{"compound": "2H-WTe₂", "space_group": "No. 194", "method": "r2SCAN+D4", "lattice thermal conductivity along a at 300 K by the Boltzmann equation in r2SCAN [W/(m K)]": 23.93, "lattice thermal conductivity along b at 300 K by the Boltzmann equation in r2SCAN [W/(m K)]": 23.93, "lattice thermal conductivity along c at 300 K by the Boltzmann equation in r2SCAN [W/(m K)]": 1.50, "share of the heat-carrying phonons' scattering that is by four-phonon collisions at 300 K by the Boltzmann equation in r2SCAN [%]": 4.0, "free path beyond which half of the heat is carried at 300 K by the Boltzmann equation in r2SCAN [nm]": 111.1, "mean lattice thermal conductivity with one isotope of each element at 300 K by the Boltzmann equation in r2SCAN [W/(m K)]": 16.88}
{"compound": "ZnSnAsP", "space_group": "No. 24", "lab value": "ZnSnAsP (alloy, I-42d): thermal conductivity = 2.3 W/(m K) (300 K, flash thermal diffusivity)", "method": "r2SCAN+rVV10", "lattice thermal conductivity along a at 300 K by the Boltzmann equation in r2SCAN [W/(m K)]": 24.48, "lattice thermal conductivity along b at 300 K by the Boltzmann equation in r2SCAN [W/(m K)]": 25.81, "lattice thermal conductivity along c at 300 K by the Boltzmann equation in r2SCAN [W/(m K)]": 23.29, "free path beyond which half of the heat is carried at 300 K by the Boltzmann equation in r2SCAN [nm]": 713.8, "mean lattice thermal conductivity with one isotope of each element at 300 K by the Boltzmann equation in r2SCAN [W/(m K)]": 25.38, "share of the heat-carrying phonons' scattering that is by four-phonon collisions in r2SCAN with dispersion forces at 300 K [%]": 11.7}
{"compound": "normal spinel MgIn₂S₄", "method": "r2SCAN+rVV10", "lattice thermal conductivity along a at 300 K by the Boltzmann equation in r2SCAN [W/(m K)]": 7.03, "lattice thermal conductivity along b at 300 K by the Boltzmann equation in r2SCAN [W/(m K)]": 7.03, "lattice thermal conductivity along c at 300 K by the Boltzmann equation in r2SCAN [W/(m K)]": 7.03, "free path beyond which half of the heat is carried at 300 K by the Boltzmann equation in r2SCAN [nm]": 137.9, "mean lattice thermal conductivity with one isotope of each element at 300 K by the Boltzmann equation in r2SCAN [W/(m K)]": 7.05, "share of the heat-carrying phonons' scattering that is by four-phonon collisions at 300 K by the Boltzmann equation in r2SCAN [%]": 8.2}
{"compound": "geikielite (MgTiO3)", "space_group": "R-3", "lab value": "thermal conductivity = 7.53 W/(m K) (commercial dielectric ceramic grade), thermal conductivity = 6.7 W/(m K) (ceramic, 298 K, 1.7% porosity)", "method": "r²SCAN", "lattice thermal conductivity along a at 300 K by the Boltzmann equation in r2SCAN [W/(m K)]": 12.29, "lattice thermal conductivity along b at 300 K by the Boltzmann equation in r2SCAN [W/(m K)]": 12.29, "lattice thermal conductivity along c at 300 K by the Boltzmann equation in r2SCAN [W/(m K)]": 11.35, "free path beyond which half of the heat is carried at 300 K by the Boltzmann equation in r2SCAN [nm]": 47.9, "mean lattice thermal conductivity with one isotope of each element at 300 K by the Boltzmann equation in r2SCAN [W/(m K)]": 12.11, "share of the heat-carrying phonons' scattering that is by four-phonon collisions at 300 K by the Boltzmann equation in r2SCAN [%]": 4.3}
{"compound": "wolframite-type ScTaO4", "space_group": "P2/c", "method": "r²SCAN", "lattice thermal conductivity along a at 300 K by the Boltzmann equation in r2SCAN [W/(m K)]": 9.73, "lattice thermal conductivity along b at 300 K by the Boltzmann equation in r2SCAN [W/(m K)]": 6.74, "lattice thermal conductivity along c at 300 K by the Boltzmann equation in r2SCAN [W/(m K)]": 11.86, "free path beyond which half of the heat is carried at 300 K by the Boltzmann equation in r2SCAN [nm]": 41.9, "mean lattice thermal conductivity with one isotope of each element at 300 K by the Boltzmann equation in r2SCAN [W/(m K)]": 9.45, "share of the heat-carrying phonons' scattering that is by four-phonon collisions at 300 K by the Boltzmann equation in r2SCAN [%]": 3.3}
{"compound": "CaCd3O4", "space_group": "Cmmm", "method": "r²SCAN", "lattice thermal conductivity along a at 300 K by the Boltzmann equation in r2SCAN [W/(m K)]": 7.69, "lattice thermal conductivity along b at 300 K by the Boltzmann equation in r2SCAN [W/(m K)]": 7.36, "lattice thermal conductivity along c at 300 K by the Boltzmann equation in r2SCAN [W/(m K)]": 10.01, "free path beyond which half of the heat is carried at 300 K by the Boltzmann equation in r2SCAN [nm]": 107.8, "mean lattice thermal conductivity with one isotope of each element at 300 K by the Boltzmann equation in r2SCAN [W/(m K)]": 8.42, "share of the heat-carrying phonons' scattering that is by four-phonon collisions at 300 K by the Boltzmann equation in r2SCAN [%]": 16.0}
{"compound": "Mn₅O₈", "space_group": "No. 12", "method": "r2SCAN+rVV10", "remark": "without scattering by spins", "lattice thermal conductivity along a at 300 K by the Boltzmann equation in r2SCAN [W/(m K)]": 10.35, "lattice thermal conductivity along b at 300 K by the Boltzmann equation in r2SCAN [W/(m K)]": 14.64, "lattice thermal conductivity along c at 300 K by the Boltzmann equation in r2SCAN [W/(m K)]": 15.39, "mean lattice thermal conductivity with one isotope of each element at 300 K by the Boltzmann equation in r2SCAN [W/(m K)]": 13.09, "lattice thermal conductivity in its best direction at 300 K by the Boltzmann equation in r2SCAN [W/(m K)]": 15.47}
{"compound": "Zn₃Ti₂O₇", "space_group": "No. 36", "method": "r²SCAN", "lattice thermal conductivity along a at 300 K by the Boltzmann equation in r2SCAN [W/(m K)]": 2.70, "lattice thermal conductivity along b at 300 K by the Boltzmann equation in r2SCAN [W/(m K)]": 3.03, "lattice thermal conductivity along c at 300 K by the Boltzmann equation in r2SCAN [W/(m K)]": 2.97, "free path beyond which half of the heat is carried at 300 K by the Boltzmann equation in r2SCAN [nm]": 16.4, "mean lattice thermal conductivity with one isotope of each element at 300 K by the Boltzmann equation in r2SCAN [W/(m K)]": 2.91, "share of the heat-carrying phonons' scattering that is by four-phonon collisions at 300 K by the Boltzmann equation in r2SCAN [%]": 12.0}
{"compound": "BaLaCuS₃", "space_group": "No. 62", "method": "r²SCAN", "lattice thermal conductivity along a at 300 K by the Boltzmann equation in r2SCAN [W/(m K)]": 1.77, "lattice thermal conductivity along b at 300 K by the Boltzmann equation in r2SCAN [W/(m K)]": 2.23, "lattice thermal conductivity along c at 300 K by the Boltzmann equation in r2SCAN [W/(m K)]": 1.68, "free path beyond which half of the heat is carried at 300 K by the Boltzmann equation in r2SCAN [nm]": 25.9, "mean lattice thermal conductivity with one isotope of each element at 300 K by the Boltzmann equation in r2SCAN [W/(m K)]": 1.90, "share of the heat-carrying phonons' scattering that is by four-phonon collisions at 300 K by the Boltzmann equation in r2SCAN [%]": 6.2}
{"compound": "MgHgZn2Se4", "space_group": "I-42m", "method": "r²SCAN", "lattice thermal conductivity along a at 300 K by the Boltzmann equation in r2SCAN [W/(m K)]": 2.85, "lattice thermal conductivity along b at 300 K by the Boltzmann equation in r2SCAN [W/(m K)]": 2.85, "lattice thermal conductivity along c at 300 K by the Boltzmann equation in r2SCAN [W/(m K)]": 2.36, "free path beyond which half of the heat is carried at 300 K by the Boltzmann equation in r2SCAN [nm]": 38.5, "mean lattice thermal conductivity with one isotope of each element at 300 K by the Boltzmann equation in r2SCAN [W/(m K)]": 2.74, "share of the heat-carrying phonons' scattering that is by four-phonon collisions at 300 K by the Boltzmann equation in r2SCAN [%]": 21.6}
{"compound": "Ca₃Al₂O₆", "space_group": "No. 139", "method": "r2SCAN+rVV10", "lattice thermal conductivity along a at 300 K by the Boltzmann equation in r2SCAN [W/(m K)]": 9.18, "lattice thermal conductivity along b at 300 K by the Boltzmann equation in r2SCAN [W/(m K)]": 9.18, "lattice thermal conductivity along c at 300 K by the Boltzmann equation in r2SCAN [W/(m K)]": 5.08, "free path beyond which half of the heat is carried at 300 K by the Boltzmann equation in r2SCAN [nm]": 7.1, "mean lattice thermal conductivity with one isotope of each element at 300 K by the Boltzmann equation in r2SCAN [W/(m K)]": 7.84, "share of the heat-carrying phonons' scattering that is by four-phonon collisions at 300 K by the Boltzmann equation in r2SCAN [%]": 12.9}
{"compound": "Pr₃GaSe₂", "space_group": "No. 71", "method": "r²SCAN", "remark": "without scattering by electrons; metallic, and in good metals electrons carry most of the heat; the lattice part leaves out scattering by electrons, so may be too high", "lattice thermal conductivity along a at 300 K by the Boltzmann equation in r2SCAN [W/(m K)]": 13.38, "lattice thermal conductivity along b at 300 K by the Boltzmann equation in r2SCAN [W/(m K)]": 17.39, "lattice thermal conductivity along c at 300 K by the Boltzmann equation in r2SCAN [W/(m K)]": 11.90, "mean lattice thermal conductivity with one isotope of each element at 300 K by the Boltzmann equation in r2SCAN [W/(m K)]": 14.37, "lattice thermal conductivity in its best direction at 300 K by the Boltzmann equation in r2SCAN [W/(m K)]": 17.39}